Computed values

compound, symmetry, case, functional, remark, result, measured
ScInW2O8, P-3m1, -, DFT-r2SCAN, -, electron effective mass 1.22 m_e, -
CsGaSbH, P3m1, -, DFT-PBEsol, -, hole mass (harmonic mean over directions) 0.102 m_e; shear modulus (Hill average) 16.81 GPa; Young's modulus (Hill average) 41.84 GPa; elastic constant C11 66.55 GPa; elastic constant C12 19.00 GPa, -
AlGaSe5, I-4, at 1.5 GPa, DFT-PBEsol, -, static dielectric constant 20.9, -
Mg2AgInTe4, I-42m, -, DFT-PBEsol, -, elastic constant C13 34.25 GPa; elastic constant C33 48.75 GPa; elastic constant C44 17.18 GPa; Poisson's ratio (Hill average) 0.357; longitudinal speed of sound in a polycrystal 3.397 km/s; transverse speed of sound in a polycrystal 1.602 km/s, -
SnGe3SeTe3, R3m, -, DFT-r2SCAN, doubtful: it includes the strain energy of another functional's geometry, formation energy -0.08 eV/atom, -
Li2CrOBr5, Cm, -, DFT-r2SCAN, doubtful, hole mass (harmonic mean over directions) 2.534 m_e, -
BaCdPt2O6, Amm2, -, MACE-MPA-0 (machine-learned potential), without LO-TO splitting, highest zone-center phonon 562 cm-1, -
CaB2SiO6, R-3, -, DFT-PBEsol, -, static dielectric constant 8.8, -
Au4InPd7, P-43m, -, DFT-r2SCAN, -, volume 19.4 Å³/atom, -
Rh2CuAl, P4/mmm, -, optB88-vdW, doubtful: it includes the strain energy of another functional's geometry, formation energy -0.51 eV/atom, -
HfSTe, P-3m1, -, DFT-HSE06, -, calculated band gap 0.00 eV, -
TaSnPtS6, Cm, -, DFT (LDA), -, density of states within about 0.2 eV of the Fermi level 0.414 states/eV per atom, -
Y2Pd2Ge, Immm, -, DFT-r2SCAN, -, electron-phonon coupling constant λ 0.600; electrons' mean free path at 300 K 3.693 nm, -
GaAl5N5P, R3, -, DFT-r2SCAN, -, bulk modulus 174 GPa, -
CsKAuP, Ama2, -, MACE-MPA-0 (machine-learned potential), doubtful: it relaxed to a cell whose proportions differ from the given one's by over 8%, formation energy -0.46 eV/atom, -
Ba2AuSb, Fm-3m, -, HISS+SOC, -, calculated smallest direct gap 1.195 eV, -
Ir4Ga3Ge, P4/mmm, -, DFT-PBEsol, -, formation energy -0.29 eV/atom, -
MoPt2Au2, P-3m1, "+2% uniaxial strain along [1-100], other dimensions held", DFT-r2SCAN, -, lowest optical phonon at the zone centre (negative if imaginary) 24.25 cm⁻¹, -
CoHgC4N4Se3S, P1, -, MACE-MPA-0 (machine-learned potential), without LO-TO splitting, highest zone-center phonon 2147 cm-1, -
TaSnS3Se, P3m1, -, HSE06+D3(BJ), -, density of states within about 0.2 eV of the Fermi level 0.329 states/eV per atom, -
MgIn2SiO6, R-3, -, r2SCAN+D3(BJ), -, lowest optical phonon at the zone centre (negative if imaginary) 102.8 cm⁻¹; mean electronic relative permittivity 3.962; long-wavelength refractive index (mean over directions) 1.990; birefringence (extraordinary less ordinary index) -0.054, -
BaSrCaFeO5, Imm2, at 2 GPa, optB86b-vdW, doubtful, magnetic moment 0.29 μB/atom, -
Sc3Pd2Ni, P4/mmm, -3% axial strain in the [110] direction, DFT-r2SCAN, doubtful, energy relative to the unstrained cell 5.329 meV/atom, -
MgGeO3, R32, on the lattice of MgSiO3, DFT-HSE06, -, calculated smallest direct gap 6.179 eV, "unstrained MgGeO3 (Pbca): optical gap = 5.68 eV (polycrystal, 295 K, diffuse reflectance)"